Relaxed structures from a DFT study of Gd on C's site in Si2CN4 (Aea2)

They can include metastable forms and reference structures, such as a clean host or a free molecule. Learned potentials proposed many of the starting structures, and made any amorphous part.

A periodic cell (C11GdN48Si24, charge +2, atomic moments summing to 0.6 μB), relaxed in r2SCAN:
84
Lattice="10.9346 0 0 5.4673 -6.963 -7.2743 5.4673 6.963 -7.2743" pbc="T T T"
C 16.422 -0.035 -14.284
N 13.809 -1.235 -11.911
C 13.699 -0.04 -11.828
C 19.115 0.036 -11.786
N 18.947 1.226 -11.845
N 19.276 -1.155 -11.661
N 13.598 1.155 -11.685
Si 7.626 -4.217 -9.683
Si 13.118 -4.066 -9.663
Si 8.809 4.061 -9.662
Si 14.207 4.151 -9.685
Si 10.354 -2.855 -9.629
Si 15.875 -2.775 -9.638
Si 11.534 2.732 -9.636
Si 16.918 2.879 -9.639
N 16.372 -1.177 -9.359
C 16.415 0.041 -9.39
N 16.461 1.253 -9.368
N 10.637 -1.235 -9.265
C 10.947 -0.069 -9.339
N 11.261 1.095 -9.342
N 16.972 -3.999 -8.928
N 11.597 -3.83 -8.916
N 8.84 -3.325 -8.892
N 14.336 -3.098 -8.912
N 7.523 3.192 -8.914
N 13.047 3.189 -8.893
N 10.296 3.682 -8.905
N 15.768 4.02 -8.926
N 16.279 6.39 -7.487
Si 5.928 -4.486 -7.182
Si 11.449 -4.165 -7.23
Si 8.628 -2.913 -7.226
Si 14.221 -2.797 -7.211
Si 7.652 2.808 -7.234
Si 13.271 2.886 -7.209
Si 10.446 4.094 -7.246
Si 15.941 4.507 -7.235
N 5.535 -6.252 -7.053
N 11.153 -5.807 -6.971
N 8.197 -1.279 -6.991
C 8.018 -0.077 -7.024
N 7.824 1.121 -7.005
N 10.764 5.737 -7.011
N 14.036 -1.13 -6.915
C 13.872 0.071 -6.937
N 13.724 1.275 -6.892
N 7.464 -4.004 -6.497
N 12.941 -3.706 -6.482
N 15.696 -3.403 -6.478
N 10.182 -3.223 -6.505
N 11.71 3.183 -6.495
N 6.184 3.425 -6.491
N 8.955 3.664 -6.48
N 14.409 4.024 -6.496
Si 5.972 2.858 -4.852
Si 7.679 -4.235 -4.79
Si 13.136 -4.107 -4.814
Si 4.987 -2.873 -4.831
Si 10.379 -2.86 -4.849
Si 11.491 2.869 -4.84
Si 8.74 4.107 -4.83
Si 14.209 4.223 -4.781
N 5.409 -1.224 -4.706
C 5.5 -0.014 -4.739
C 10.91 0.014 -4.747
N 5.6 1.196 -4.725
N 10.733 -1.172 -4.644
N 11.045 1.213 -4.55
N 3.45 -3.163 -4.071
N 8.876 -3.177 -4.08
N 7.504 3.155 -4.072
N 12.998 3.168 -4.071
N 6.177 -3.848 -4.038
N 11.623 -3.731 -4.048
N 4.771 3.794 -4.039
N 10.258 3.782 -4.042
N 8.298 -1.134 -2.263
C 2.717 -0.093 -2.186
C 8.1 0.047 -2.211
N 2.175 1.015 -2.23
N 3.111 -1.212 -2.094
Gd 10.678 0.58 -2.098
N 8.239 1.267 -2.105

A periodic cell (C11GdN48Si24, atomic moments summing to 0.7 μB), relaxed in r2SCAN with forces of up to 0.15 eV/Å left:
84
Lattice="10.9346 0 0 5.4673 -6.963 -7.2743 5.4673 6.963 -7.2743" pbc="T T T"
C 10.932 0.008 -14.366
C 16.414 -0.014 -14.365
N 13.64 -1.212 -11.925
N 19.275 -1.201 -11.88
C 13.585 -0.008 -11.923
C 19.231 0.002 -11.926
N 13.502 1.193 -11.869
N 19.213 1.208 -11.92
N 15.741 -2.976 -11.413
N 17.07 2.926 -11.403
Si 14.26 4.131 -9.753
Si 7.635 -4.113 -9.748
Si 13.094 -4.142 -9.719
Si 10.379 -2.801 -9.719
Si 15.834 -2.786 -9.721
Si 16.978 2.741 -9.707
Si 11.506 2.822 -9.713
Si 8.771 4.129 -9.705
C 10.948 0.01 -9.464
N 10.662 -1.161 -9.444
N 11.236 1.18 -9.433
N 16.084 -1.18 -9.281
C 16.389 -0.016 -9.311
N 16.69 1.148 -9.251
N 11.608 -3.74 -8.963
N 17.072 -3.745 -8.971
N 14.352 -3.261 -8.959
N 8.88 -3.227 -8.964
N 7.533 3.211 -8.957
N 13.001 3.272 -8.96
N 15.756 3.743 -8.979
N 10.27 3.753 -8.959
Si 5.979 -4.098 -7.294
Si 11.446 -4.142 -7.292
Si 8.733 -2.834 -7.283
Si 14.166 -2.83 -7.293
Si 7.699 2.81 -7.283
Si 13.147 2.822 -7.287
Si 10.435 4.12 -7.275
Si 15.895 4.109 -7.3
N 5.382 5.766 -7.151
N 5.549 -5.75 -7.121
N 11.056 -5.777 -7.098
N 8.325 -1.212 -7.051
N 13.762 -1.205 -7.099
C 8.212 -0.011 -7.067
C 13.665 -0.003 -7.114
N 13.593 1.202 -7.101
N 8.074 1.186 -7.044
N 10.838 5.748 -7.046
N 14.378 3.798 -6.551
N 7.498 -3.802 -6.545
N 12.969 -3.813 -6.536
N 10.234 -3.197 -6.534
N 15.693 -3.158 -6.531
N 11.636 3.143 -6.534
N 6.178 3.177 -6.532
N 8.905 3.791 -6.542
Si 13.153 -4.184 -4.86
Si 7.673 -4.146 -4.866
Si 4.927 -2.805 -4.855
Si 6.004 2.824 -4.857
Si 14.193 4.142 -4.872
Si 8.732 4.168 -4.869
Si 10.494 -2.846 -4.848
Si 11.388 2.779 -4.835
N 5.332 -1.187 -4.577
C 5.451 0.012 -4.625
N 5.567 1.212 -4.599
N 11.232 -1.429 -4.417
N 10.752 1.338 -4.349
N 6.152 -3.78 -4.118
N 3.405 -3.151 -4.109
N 8.907 -3.195 -4.141
N 7.534 3.148 -4.12
N 12.973 3.183 -4.139
N 4.787 3.81 -4.126
Gd 11.016 -0.059 -2.848
N 8.695 -1.109 -2.266
C 2.789 0.009 -2.178
C 8.181 0.001 -2.223
N 2.349 1.145 -2.218
N 3.032 -1.166 -2.102
N 7.815 1.138 -2.133

A periodic cell (C11GdN48Si24, atomic moments summing to 0.7 μB), relaxed in r2SCAN with forces of up to 0.16 eV/Å left:
84
Lattice="10.9346 0 0 5.4673 -6.963 -7.2743 5.4673 6.963 -7.2743" pbc="T T T"
C 10.878 0.008 -14.302
C 16.423 0 -14.347
N 13.753 -1.199 -11.999
N 13.586 1.212 -11.972
N 19.231 -1.214 -11.894
C 13.672 0.007 -11.941
C 19.123 -0.013 -11.941
N 19.013 1.188 -11.949
Si 7.747 -4.182 -9.685
Si 13.131 -4.139 -9.707
Si 10.403 -2.796 -9.718
Si 15.877 -2.821 -9.722
Si 11.462 2.816 -9.715
Si 16.917 2.779 -9.71
Si 8.641 4.119 -9.697
Si 14.209 4.159 -9.704
N 10.961 -1.213 -9.501
N 16.262 -1.201 -9.456
C 11.017 -0.009 -9.498
C 16.306 0.001 -9.501
N 16.324 1.207 -9.495
N 11.099 1.193 -9.443
N 11.602 -3.814 -8.969
N 17.095 -3.781 -8.989
N 14.349 -3.154 -8.974
N 8.861 -2.977 -8.987
N 7.533 2.926 -8.978
N 12.984 3.183 -8.968
N 10.228 3.767 -8.991
N 15.732 3.813 -8.96
Si 6.034 -4.114 -7.324
Si 11.51 -4.142 -7.294
Si 8.769 -2.786 -7.295
Si 14.224 -2.801 -7.293
Si 7.625 2.741 -7.282
Si 13.097 2.822 -7.288
Si 10.343 4.13 -7.328
Si 15.832 4.129 -7.281
N 5.851 -5.819 -7.066
N 10.442 5.853 -7.117
N 11.321 -5.825 -6.983
N 13.939 -1.161 -7.018
C 13.654 0.01 -7.04
N 13.366 1.18 -7.009
N 16.102 5.797 -6.952
N 8.519 -1.18 -6.855
C 8.214 -0.016 -6.886
N 7.912 1.148 -6.827
N 8.848 3.741 -6.554
N 7.532 -3.747 -6.546
N 12.995 -3.739 -6.537
N 10.252 -3.261 -6.534
N 15.724 -3.227 -6.54
N 6.136 3.211 -6.532
N 11.602 3.271 -6.535
N 14.334 3.752 -6.534
Si 7.69 -4.099 -4.869
Si 13.157 -4.141 -4.867
Si 4.936 -2.835 -4.859
Si 10.437 -2.829 -4.868
Si 5.969 2.81 -4.858
Si 11.456 2.822 -4.863
Si 8.708 4.108 -4.876
Si 14.168 4.121 -4.851
N 10.841 -1.205 -4.674
C 10.938 -0.003 -4.689
N 11.009 1.203 -4.675
N 5.341 -1.212 -4.628
C 5.455 -0.011 -4.643
N 5.592 1.187 -4.619
N 6.172 -3.801 -4.12
N 11.634 -3.813 -4.11
N 3.434 -3.195 -4.109
N 8.911 -3.159 -4.106
N 12.966 3.146 -4.109
N 7.49 3.176 -4.107
N 4.763 3.791 -4.117
N 10.226 3.799 -4.127
N 8.336 -1.187 -2.151
C 8.217 0.012 -2.2
N 8.101 1.212 -2.176
N 2.437 -1.428 -1.989
N 2.917 1.339 -1.929
Gd 2.658 -0.054 -0.423
